r2SCAN+U run on Br₆InLiU (space group P3̄1c, No. 163) finished: formation energy = -1.46 eV per atom
DFT-r2SCAN run on Al₂BaMgZn₂ (space group P3̄m1, No. 164) finished: formation energy = -0.21 eV per atom
DFT-r2SCAN run on AmO₈P₂Rb₃ (space group P3̄m1, No. 164) finished: formation energy = -2.65 eV per atom
DFT-r2SCAN run on Am₂O₂Po (space group I4/mmm, No. 139) finished: formation energy = -2.64 eV per atom
r2SCAN+rVV10 run on As₃BaCs (space group C2/m, No. 12) finished: formation energy = -0.85 eV per atom
r2SCAN+rVV10 run on KSb (space group P2₁2₁2₁, No. 19) finished: formation energy = -0.56 eV per atom [expt.: KSb (P21/c): formation enthalpy = -83 kJ/mol, or -0.43 eV/atom (298 K, thermochemical tables)]
DFT-r2SCAN run on BaO₁₅Sr₄Ti₅ (space group P4/mmm, No. 123) finished: formation energy = -3.44 eV per atom
DFT-r2SCAN run on C₂SY₆ (space group C2/m, No. 12) finished: formation energy = -0.77 eV per atom
DFT-r2SCAN run on Co₇Sn₆Ti₄ (space group R3̄m, No. 166) finished: formation energy = -0.07 eV per atom
DFT-r2SCAN run on Cu₂F₈HgNa (space group I422, No. 97) finished: formation energy = -1.91 eV per atom
DFT-r2SCAN run on Au₂PtZn₆ (space group Fmmm, No. 69) finished: formation energy = -0.27 eV per atom
r2SCAN+rVV10 run on Cl₄NpRb (space group C2/c, No. 15) finished: formation energy = -2.37 eV per atom
DFT-r2SCAN run on GaIr (space group P2₁3, No. 198) finished: formation energy = -0.42 eV per atom [expt.: GaIr (Pm-3m): formation enthalpy = -86.6 kJ/mol, or -0.4488 eV/atom (298 K, direct synthesis calorimetry)]
DFT-r2SCAN run on AuCuPt (space group Cmcm, No. 63) finished: formation energy = -0.06 eV per atom
DFT-r2SCAN run on La3Ni2Si2N3 (space group I4/mmm) finished: formation energy = -1.27 eV per atom
DFT-r2SCAN run on Pd2AuZn (space group P4/mmm) finished: formation energy = -0.40 eV per atom